DFT results

Task: estimate the r2SCAN result for tetragonal ScSbS in #129.
Answer: V/N 22 Å³/atom

Task: estimate the PBEsol result for tetragonal Zn2Pb2SeTe3 in #115.
Answer: V/N 34 Å³/atom

Task: estimate the r2SCAN result for rhombohedral GaHf2N in #166 (-1.5% strain applied along the [11-20] axis).
Answer: V/N 15 Å³/atom

Task: estimate the r2SCAN result for Ir4CuNi3 in Fmm2.
Answer: V/N 13 Å³/atom

Task: estimate the PBEsol result for cubic NiCdRbCsF6 in #216 (in the ferromagnetic phase).
Answer: V/N 15 Å³/atom

Q: What does r2SCAN give for tetragonal Sn2Pt5 in #123 (-1% strain applied along the [110] axis)?
A: The V/N is 17 Å³/atom.

Q: What does HISS give for cubic PdNb3 in #223?
A: The V/N is 17 Å³/atom.

Task: estimate the PBEsol result for tetragonal Hg4BeSe5 in #82 (under biaxial strain of -0.8% in the (100) plane).
Answer: V/N 26 Å³/atom

Q: What does MACE-MPA-0 (machine-learned potential) give for monoclinic Ag2InYBa2S2Se4 in #12 (+1.5% strain applied along the [100] axis)?
A: The V/N is 27 Å³/atom.

Q: What does r2SCAN+D3(BJ) give for monoclinic Nb2FeS6 in #8?
A: The V/N is 18 Å³/atom.

Q: What does HSE06 give for tetragonal TaP (tantalum monophosphide) in #109?
A: The V/N is 16 Å³/atom.

Task: estimate the r2SCAN result for cubic Cd2Ca6N in #225 (under biaxial strain of +0.5% in the (111) plane).
Answer: V/N 29 Å³/atom

Task: estimate the rSCAN result for B1 aluminium nitride.
Answer: V/N 8 Å³/atom
In experiments on AlN (P63mc), the volume is 10.43 Å³/atom (diffraction).

Q: What does PBEsol give for tetragonal Al4IrRh3 in #123 (at p = 5 GPa)?
A: The V/N is 13 Å³/atom.

Q: What does PBEsol give for trigonal Sn3Ge12Pb in #156?
A: The V/N is 26 Å³/atom.

Task: estimate the r2SCAN+SOC result for La3Ru2Zn4 in C2/m.
Answer: V/N 22 Å³/atom

Q: What does mBEEF give for hexagonal Nb3Ti3Ge2Si in #189?
A: The V/N is 16 Å³/atom.

Q: What does r2SCAN give for monoclinic PtNiTa in #12?
A: The V/N is 15 Å³/atom.

Task: estimate the HSE06+D3(BJ) result for triclinic C22H12N2O2S in #2 (at p = 2 GPa).
Answer: V/N 9 Å³/atom
In experiments on C22H12N2O2S (P-1) at ambient pressure, the volume is 10.21 Å³/atom (173 K, diffraction).

Q: What does PET-OMat-S (machine-learned potential) give for tetragonal Pd9Mn2Zr in #123 (+2.4% strain applied along the [100] axis)?
A: The V/N is 16 Å³/atom.

Task: estimate the PET-OMat-S (machine-learned potential) result for Cu2Al9 in P21/c.
Answer: V/N 16 Å³/atom

Q: What does PET-OMAD-S (machine-learned potential) give for In2Al4N3As3 in Cm?
A: The V/N is 17 Å³/atom.

Task: estimate the SCAN+rVV10 result for orthorhombic Hg2CdMgS4 in #25.
Answer: V/N 25 Å³/atom

Task: estimate the PET-OMAD-S (machine-learned potential) result for cubic BiTe (bismuth monotelluride) in #225.
Answer: V/N 33 Å³/atom
Experiment gives it a volume of 33.85 Å³/atom (diffraction).

Q: What does PBEsol give for MnIn12 in Im-3?
A: The V/N is 24 Å³/atom.

Q: What does PBEsol give for trigonal BiCaF6 in #143?
A: The V/N is 20 Å³/atom.

Q: What does vdW-DF2 give for tetragonal Hg2SiTe4 in #121?
A: The V/N is 37 Å³/atom.

Task: estimate the OFR2 result for cubic CdCu7 in #225.
Answer: V/N 12 Å³/atom

Task: estimate the PET-OMat-S (machine-learned potential) result for tetragonal Al4NiCoPt2 in #99.
Answer: V/N 13 Å³/atom

Q: What does HSE06 give for Ruddlesden–Popper Nb2SrLi2O7 in #139 (under biaxial strain of -1% in the (001) plane)?
A: The V/N is 12 Å³/atom.
In the lab, unstrained Nb2SrLi2O7 (I4/mmm) shows a volume of 11.76 Å³/atom (diffraction).

Q: What does r2SCAN give for orthorhombic BaMgF4 (barium magnesium tetrafluoride) in #63 (+2% strain applied along the [010] axis)?
A: The V/N is 14 Å³/atom.
Experiment gives unstrained BaMgF4 (Cmc21) a volume of 14.53 Å³/atom (250 K, diffraction).

Task: estimate the r2SCAN result for LiLa2RuO6 in P21/c.
Answer: V/N 12 Å³/atom
When it is measured, the volume is 12.20 Å³/atom (diffraction).